Calculated properties

DFT-r2SCAN predicts that K2SiH6 (potassium hexahydridosilicate) (space group P63mc) has a static εr of 6.3.
As measured, Au5Sn (R32) has a formation enthalpy of -34.8 kJ/mol (ζ′, hcp). DFT-r2SCAN predicts that Au5Sn (space group R32) has a formation energy per atom of -0.01 eV per atom.
DFT-r2SCAN gives WCoP (space group Pnma) a formation energy per atom of -0.37 eV per atom.
DFT-PBEsol predicts that LiCuI2 (space group I-42d) has a formation energy per atom of -0.65 eV per atom.
optB86b-vdW predicts that AgMgInBr6 (space group R3) has an atomic volume of 28.0 A^3/atom.
DFT-r2SCAN gives LaRuSi3 (space group I4mm) a net spin moment of 0.00 Bohr magnetons per atom.
r²SCAN+rVV10 gives LiScO2 (lithium scandate) (space group I41/amd) a formation energy per atom of -3.29 eV per atom.
DFT-HSE06 predicts that LaSbO2Cl2 (space group Cm) has a calculated minimum direct band gap of 4.26 eV.
When BiSBr (Pnma) is measured, the smallest direct gap is 2.25 eV (nanostructure, optical absorption). r²SCAN+rVV10 gives BiSBr (space group P4/nmm) a calculated minimum direct band gap of 1.05 eV.
DFT-PBEsol gives PbMo2O6 (space group Fm-3m) (wavelength: 633, thickness: 10) a minimum ħω_p over polarizations of 5.12 eV, a median-to-maximum ratio of the plasma frequencies along the three principal axes of 1, a spectral width of the transparent region above the lowest plasmon frequency of 0.85 eV, a reflectance at 633 nm of 4 %, a plasmonic FOM (−Re ε/Im ε) at 633 nm of 0.00 and a lightness index L* of 34.
r²SCAN+rVV10 gives KGeBrCl2 (space group Pna21) a formation energy per atom of -1.40 eV per atom.
r²SCAN+rVV10 predicts that Ba(BF4)F (space group P3) has an atomic volume of 13.4 A^3/atom.
DFT-r2SCAN predicts that LiScZnP2 (space group P3m1) has an atomic volume of 16.8 A^3/atom.
DFT-r2SCAN predicts that V2In7C (space group R-3m) (remark: the magnetic order is undecided) has a max. atomic moment of 0.28 Bohr magnetons, a μ0M of 0.00 T, a magnitude of the spin polarization at the Fermi level of 0.0 % and a FM stabilisation energy against the most favourable competing order of -1 meV per magnetic atom.
r²SCAN+rVV10 gives CsPb2ClF4 (space group R-3m) (remark: without LO-TO splitting) an ω_max(Γ) of 439 cm-1.
DFT-PBEsol predicts that CaGaN (space group P4/nmm) has a phonon-limited electrical resistivity at 300 K in the lowest-resistivity direction of 9.71 μΩ·cm, a maximum-to-minimum directional resistivity ratio of 6.41, a phonon contribution to the electrical resistivity at 77 K (Ziman formula) of 2.14 μΩ·cm, a phonon-limited temperature coefficient of resistivity α (300 K) of 0.38 % per K, a Drude relaxation time at 300 K of 20.8 fs and an unscreened plasma energy ħω_p calculated with the PBEsol functional of 4.18 eV.